DFT results

[rev-vdW-DF2] Cu2SnS3 (space group Cc): heat of formation = -0.37 eV per atom; vs lab value: formation enthalpy -264 kJ/mol (from its formation enthalpy from sulphides)
[optB88-vdW] Mg7Si4O14(OH)2 (space group C2): heat of formation = -2.84 eV per atom
[DFT-PBE] Sr2YTaO6 (space group P21/c): heat of formation = -3.18 eV per atom
[MS2] K4Nb6O17 (space group Pna2_1): heat of formation = -2.64 eV per atom
[hybrid DFT (HSE06)] inverse Heusler Fe2CoSi: heat of formation = -0.21 eV per atom
[DFT-PBE] brown phase BaNd2CuO5: heat of formation = -2.55 eV per atom
[revPBE+D3] C15 TaCo2: heat of formation = -0.26 eV per atom
[r2SCAN+D4] C16 Zr2Ni (space group I4/mcm): heat of formation = -0.29 eV per atom; vs lab value: formation enthalpy -93.61 kJ/mol (298 K, direct synthesis calorimetry)
[RPBE] cubic double perovskite Ba2MgWO6: heat of formation = -2.56 eV per atom
[HSEsol] Bi12GeO20 (space group I23): heat of formation = -1.25 eV per atom
[DFT-PBEsol] KEuPSe4 (space group P2_1/m): heat of formation = -0.97 eV per atom
[DFT-PBEsol] Na2SO4-V: heat of formation = -1.88 eV per atom; vs lab value: formation enthalpy -1384.5 kJ/mol (298 K)
[vdW-DF2] AgTaO3 (space group R3c): heat of formation = -2.32 eV per atom
[DFT (r2SCAN)] L12 ZrRh3 (space group Pm-3m): heat of formation = -0.74 eV per atom
[MS2] MnP-type NiSi (space group Pnma): heat of formation = -0.37 eV per atom; vs lab value: formation enthalpy -20.5 kcal/mol (298 K, listed as formation energy)
[r2SCAN+rVV10] Pb2MnO4 (space group P-42_1c): heat of formation = -1.66 eV per atom
[r2SCANh] alpha-Li3BO3: heat of formation = -2.44 eV per atom
[hybrid DFT (HSE06)] downeyite (SeO2): heat of formation = -0.61 eV per atom; vs lab value: formation enthalpy -230 kJ/mol (298 K)
[HSE06+D3] Ca2InNbO6 (space group P21/c): heat of formation = -2.79 eV per atom
[DFT-PBEsol] rhombohedral Bi2Te3 (space group R-3m): heat of formation = -0.22 eV per atom; vs lab value: formation enthalpy -78.24 kJ/mol, or -0.1622 eV/atom (298 K)
[MS2] YCl3 (space group C2/m): heat of formation = -2.46 eV per atom; vs lab value: formation enthalpy -1000 kJ/mol (single crystal, 298 K)
[PBE+D3] Ag3PO4 (space group P-43n): heat of formation = -1.04 eV per atom; vs lab value: formation enthalpy -990 kJ/mol (cubic, 298 K)
[optB88-vdW] FeB-type LaSi: heat of formation = -0.72 eV per atom; vs lab value: formation enthalpy -130 kJ/mol (298 K)
[optB88-vdW] Fe2As (space group P4/nmm): heat of formation = -0.04 eV per atom